First-principles data

DFT (r2SCAN) predicts that CoZrC2 (Amm2) has a shear modulus μ of 113 GPa and a Young modulus of 293 GPa.
r²SCAN+rVV10 gives KSbAs (C2/m) a calculated bandgap energy of 0.2 eV.
DFT (r2SCAN) predicts that AlCu2BS4 (I-4) has a V/N of 16 Å³ per atom.
r²SCAN+U predicts that FeLa2LiO6 (R-3) has a net spin moment of 0.0 Bohr magnetons per atom.
DFT (r2SCAN) gives Li2InSi (F-43m) a V/N of 18 Å³ per atom.
DFT (r2SCAN) predicts that BiKO3 (Cmcm) (temperature: 300) has a Λ at κ_cum/κ_L = 0.5 (r2SCAN phonon BTE, 300 K) of 42.2 nm.
DFT (r2SCAN) gives Ti2Pd3Pt3 (P63/mmc) a formation enthalpy of -0.8 eV/atom.
r²SCAN+rVV10 predicts that CaScGe (P4/nmm) has a largest atom-resolved magnetic moment of 0.46 μ_B, a magnetisation μ_0M of 0.16 T, an abs(P(E_F)) of 98 % and a magnetic energy difference ΔE = E_other − E_FM (lowest-energy other order) of 5 meV per magnetic atom.
DFT (r2SCAN) gives pyrite-type RuS2 (Pa-3) a formation enthalpy of -0.7 eV/atom. Measurements on it find a formation enthalpy of -206 kJ/mol.
PBEsol, at 300 K with vibrations predicts that Ti2AlC MAX phase (P63/mmc) has a PBEsol volume at 300 K including vibrational effects of 13.75 Å³ per atom.
PBE0 gives K2NbO4H (Cm) a formation enthalpy of -2.1 eV/atom.
DFT (r2SCAN) predicts that Al3Ni2La (Cmcm) has a ρ(300 K) for 8 nm × 8 nm wire from r2SCAN of 32.8 μΩ-cm.
DFT (PBEsol) gives ZnPtGe (R-3m) a net spin moment of 0.0 Bohr magnetons per atom.
hybrid DFT (HSE06) gives KLuSe2 (R-3m) a calculated direct band gap of 3.84 eV.
r²SCAN, of the electrons alone, at long wavelengths gives TlSeCN (P4/nmm) a n_max − n_min of 0.558 and a refractive index of 2.193.
DFT (r2SCAN) predicts that Ca2InTa3O10 (P4/mmm) has a m*_DOS,e of 0.89 m_e, a smallest principal value of the conduction-band effective mass tensor of 0.30 m_e, an energy of the next band above the CBM at the same k-point, relative to the CBM of 0.27 eV, a density of states effective mass of holes m_dh of 3.94 m_e, an effective hole mass m_h* along the direction of smallest mass of 1.16 m_e and a splitting between the top two valence bands at the VBM of 0.81 eV.
hybrid DFT (HSE06) gives Hg2BiPbF7 (Cmcm) a formation enthalpy of -2.0 eV/atom.
DFT (PBE) gives ZnPt3Ni2H2 (P4/mmm) a V/N of 11 Å³ per atom.
r²SCAN+rVV10 predicts that NaInSe2 (I-42d) has a pressure derivative of the average refractive index (dn/dP) of 38.34 10⁻³ per GPa, a maximum acousto-optic figure of merit M_2 for longitudinal waves of 40.12 10⁻¹⁵ s³/kg and a largest Brillouin scattering figure of merit n⁷p²/ρv of 438.1 10⁻⁹ m² s/kg.
DFT (r2SCAN) predicts that InAuBe2Te4 (I-4) has a V/N of 27 Å³ per atom.
DFT (r2SCAN) predicts that Hf2GaGeTe2 (P-4m2) has a formation enthalpy of -0.7 eV/atom.
DFT (r2SCAN) predicts that Al2Sr10ClF25 (Fd-3m) has a net spin moment of 0.0 Bohr magnetons per atom.
DFT (r2SCAN) gives Mg5InGa (Ima2) a formation enthalpy of -0.1 eV/atom.
DFT (r2SCAN) gives WGe2 (Pnma) a formation enthalpy of 0.1 eV/atom.